{"compound": "ThCr2Si2-type LaCo2P2", "space_group": "I4/mmm", "system": "spins alternating (001) planes", "method": "DFT (PBE)", "electronic DOS in a window of about ±0.4 eV centered on the Fermi energy [states/eV per atom]": 0.729, "max. atomic spin moment ms [μ_B]": 0.536, "E − E(FM start) [meV per Co atom]": 4.81, "lab value": "LaCo2P2 (tetragonal, I4/mmm): ordered moment = 0.4 μB (for Co)"}
{"compound": "WMoTe4", "space_group": "Pm", "system": "+1% biaxial strain in the (001) plane", "method": "DFT (LDA)", "electronic DOS in a window of about ±0.4 eV centered on the Fermi energy [states/eV per atom]": 0.348}
{"compound": "Ag12Sn3Sb", "space_group": "Pmm2", "system": "+1.6% uniaxial strain along [001], other dimensions held", "method": "DFT (r2SCAN)", "electronic DOS in a window of about ±0.4 eV centered on the Fermi energy [states/eV per atom]": 0.255, "strain energy [meV atom⁻¹]": 1.617, "uniaxial tensile stress (negative in compression) [GPa]": 1.699}
{"compound": "hexagonal Ta3Al3C5", "space_group": "P63/mmc", "system": "at 5 GPa", "method": "WC", "electronic DOS in a window of about ±0.4 eV centered on the Fermi energy [states/eV per atom]": 0.250}
{"compound": "WMo2ReSe8", "space_group": "Pmm2", "system": "-1% biaxial strain in the (010) plane", "method": "GFN1-xTB (tight binding)", "remark": "doubtful: it relaxed to a cell whose proportions differ from the given one's by over 8%", "electronic DOS in a window of about ±0.4 eV centered on the Fermi energy [states/eV per atom]": 0.246, "strain energy [meV atom⁻¹]": 1.869, "average in-plane stress (σxx + σyy)/2 (tensile > 0) [GPa]": -1.343}
{"compound": "cubic silicon diselenide", "space_group": "Pa-3", "method": "DFT (PBEsol)", "electronic DOS in a window of about ±0.4 eV centered on the Fermi energy [states/eV per atom]": 0.408}
{"compound": "hexagonal WMo2VSe8", "space_group": "P-6m2", "system": "+1.5% biaxial strain in the (0001) plane", "method": "DFT (PBE)", "electronic DOS in a window of about ±0.4 eV centered on the Fermi energy [states/eV per atom]": 0.148, "spin polarisation near the Fermi level [%]": -28.22, "max. atomic spin moment ms [μ_B]": 1.160}
{"compound": "hexagonal Y2Ni12As7", "space_group": "P-6", "system": "+2% biaxial strain in the (0001) plane", "method": "DFT (PBEsol)", "electronic DOS in a window of about ±0.4 eV centered on the Fermi energy [states/eV per atom]": 0.635}
{"compound": "monoclinic Nb2W2Se7Te", "space_group": "Cm", "system": "-3% biaxial strain in the (100) plane", "method": "GFN1-xTB (tight binding)", "electronic DOS in a window of about ±0.4 eV centered on the Fermi energy [states/eV per atom]": 0.581, "strain energy [meV atom⁻¹]": 11.47, "average in-plane stress (σxx + σyy)/2 (tensile > 0) [GPa]": -3.279}
{"compound": "orthorhombic Co3NiSi8", "space_group": "Cmmm", "system": "at 10 GPa", "method": "DFT (PBE)", "electronic DOS in a window of about ±0.4 eV centered on the Fermi energy [states/eV per atom]": 0.241}
{"compound": "Co2Si", "space_group": "Fm-3m", "system": "spins alternating (111) planes", "method": "DFT (r2SCAN)", "remark": "doubtful", "electronic DOS in a window of about ±0.4 eV centered on the Fermi energy [states/eV per atom]": 1.100}
{"compound": "trigonal Hf4S3SeTe4", "space_group": "P3m1", "method": "DFT (PBE)", "electronic DOS in a window of about ±0.4 eV centered on the Fermi energy [states/eV per atom]": 0.191}
{"compound": "PdAu", "space_group": "I4/mmm", "method": "DFT (PBE)", "remark": "doubtful: the average over energy may be far from the value at the Fermi level itself, and can even change the other way", "electronic DOS in a window of about ±0.4 eV centered on the Fermi energy [states/eV per atom]": 0.758}
{"compound": "monoclinic In4Al2N5P", "space_group": "Cm", "system": "+2.4% biaxial strain in the (001) plane", "method": "DFT (PBEsol)", "electronic DOS in a window of about ±0.4 eV centered on the Fermi energy [states/eV per atom]": 0.058, "strain energy [meV atom⁻¹]": 12.47, "average in-plane stress (σxx + σyy)/2 (tensile > 0) [GPa]": 5.510}
{"compound": "trigonal ZrNb2V3N6", "space_group": "P3m1", "system": "-1% uniaxial strain along [0001]", "method": "RPBE", "electronic DOS in a window of about ±0.4 eV centered on the Fermi energy [states/eV per atom]": 0.434, "strain energy [meV atom⁻¹]": 1.693, "uniaxial tensile stress (negative in compression) [GPa]": -5.249}
{"compound": "tetragonal TaWO4", "space_group": "P-421m", "system": "+3% uniaxial strain along [100], other dimensions held", "method": "LAK", "electronic DOS in a window of about ±0.4 eV centered on the Fermi energy [states/eV per atom]": 0.351}
{"compound": "Co4B3", "space_group": "C2/c", "system": "-3% uniaxial strain along [010]", "method": "DFT (PBEsol)", "electronic DOS in a window of about ±0.4 eV centered on the Fermi energy [states/eV per atom]": 0.920, "spin polarisation near the Fermi level [%]": -21.35, "max. atomic spin moment ms [μ_B]": 0.325, "strain energy [meV atom⁻¹]": 6.916, "uniaxial tensile stress (negative in compression) [GPa]": -9.174}
{"compound": "monoclinic Hf2TiN3", "space_group": "C2/c", "method": "rVV10", "electronic DOS in a window of about ±0.4 eV centered on the Fermi energy [states/eV per atom]": 0.382}
{"compound": "orthorhombic dicobalt germanide", "space_group": "Pnma", "system": "+1% biaxial strain in the (010) plane", "method": "vdW-DF2", "electronic DOS in a window of about ±0.4 eV centered on the Fermi energy [states/eV per atom]": 0.999, "spin polarisation near the Fermi level [%]": -26.18, "max. atomic spin moment ms [μ_B]": 0.668}
{"compound": "hexagonal ordered W0.25Mo0.75C", "space_group": "P63/mmc", "system": "+1.2% biaxial strain in the (0001) plane", "method": "DFT (PBEsol)", "electronic DOS in a window of about ±0.4 eV centered on the Fermi energy [states/eV per atom]": 0.351, "strain energy [meV atom⁻¹]": 6.157, "average in-plane stress (σxx + σyy)/2 (tensile > 0) [GPa]": 7.887}
{"compound": "PbSiGe2", "space_group": "P1", "method": "DFT (PBE)", "electronic DOS in a window of about ±0.4 eV centered on the Fermi energy [states/eV per atom]": 0.142}
{"compound": "orthorhombic dicobalt phosphide", "space_group": "Pnma", "method": "DFT (PBE)", "remark": "doubtful", "electronic DOS in a window of about ±0.4 eV centered on the Fermi energy [states/eV per atom]": 0.926}
{"compound": "monoclinic ordered SnS1.25Se0.75", "space_group": "Pm", "system": "on the lattice of W4S5Se3", "method": "PBE+D3(BJ)", "electronic DOS in a window of about ±0.4 eV centered on the Fermi energy [states/eV per atom]": 0.359}
{"compound": "Hf3CN2", "space_group": "C2/m", "method": "AM05", "electronic DOS in a window of about ±0.4 eV centered on the Fermi energy [states/eV per atom]": 0.248}
{"compound": "Nb3WO8", "space_group": "P2/m", "method": "SCAN", "electronic DOS in a window of about ±0.4 eV centered on the Fermi energy [states/eV per atom]": 0.409}
{"compound": "orthorhombic LiSr2InSb2", "space_group": "Pmn21", "system": "+2.25% shear strain between [010] and [001]", "method": "DFT (PBE)", "electronic DOS in a window of about ±0.4 eV centered on the Fermi energy [states/eV per atom]": 0.306, "strain energy [meV atom⁻¹]": 0.677, "shear stress component [GPa]": 0.310}
{"compound": "orthorhombic CuGe2N3", "space_group": "Cmc21", "method": "revPBE+D3(BJ)", "electronic DOS in a window of about ±0.4 eV centered on the Fermi energy [states/eV per atom]": 0.049}
{"compound": "rhombohedral Ti4Co7Ge3Si3", "space_group": "R3m", "system": "at 2 GPa", "method": "DFT (r2SCAN)", "electronic DOS in a window of about ±0.4 eV centered on the Fermi energy [states/eV per atom]": 0.713}
{"compound": "orthorhombic BaCu2S3", "space_group": "Cmcm", "system": "on the lattice of BaFe2S3", "method": "DFT (PBEsol)", "electronic DOS in a window of about ±0.4 eV centered on the Fermi energy [states/eV per atom]": 0.683}
{"compound": "YZr2Ni3Al3", "space_group": "Imm2", "method": "DFT (LDA)", "electronic DOS in a window of about ±0.4 eV centered on the Fermi energy [states/eV per atom]": 0.594}
{"compound": "tetragonal Mn3PtO", "space_group": "P-4m2", "method": "DFT (r2SCAN)", "electronic DOS in a window of about ±0.4 eV centered on the Fermi energy [states/eV per atom]": 0.384, "max. atomic spin moment ms [μ_B]": 4.092}
{"compound": "monoclinic RuCo2NiSi8", "space_group": "P2/m", "system": "-3.6% biaxial strain in the (100) plane", "method": "DFT (PBEsol)", "electronic DOS in a window of about ±0.4 eV centered on the Fermi energy [states/eV per atom]": 0.354}